Compound; Space group; Functional; Bulk elastic modulus [GPa]; experiment
double perovskite Ba2MgWO6; Fm-3m; r2SCAN+U; 135; bulk modulus = 137 GPa (powder, high-pressure equation of state)
ErMnSi; Pnma, No. 62; r2SCAN meta-GGA; 89; -
β-SbO2; -; r2SCAN meta-GGA; 103; bulk modulus = 105 GPa (powder, 296 K, synchrotron XRD in a diamond anvil cell)
spinel CdGa2O4; Fd-3m; r2SCAN meta-GGA; 182; -
Sr2Co4GaSi3; P4mm, No. 99; GGA-PBEsol; 86; -
Li2SrBr4; C2/m; r2SCAN+rVV10; 14; -
Ge8Te7Se; R3m, No. 160; r2SCAN+rVV10; 37; -
Pt4Si; P4/nmm, No. 129; r2SCAN meta-GGA; 242; -
Fe17O18; P-1, No. 2; r2SCAN+U; 166; -
Mn3SnC; Pm-3m, No. 221; r2SCAN meta-GGA; 95; -
delafossite YCuO2; R-3m; r2SCAN+U; 126; -
ZnBeGe2N4; I-42m, No. 121; r2SCAN meta-GGA; 202; -
MgGa2SnN4; I-4, No. 82; r2SCAN meta-GGA; 164; -
K6CuSi2O8; P-1, No. 2; r2SCAN+rVV10; 45; -
SiSeS; P2_1/c, No. 14; r2SCAN meta-GGA; 11; -
orthorhombic Y2TiO5; Pnma; r2SCAN meta-GGA; 148; -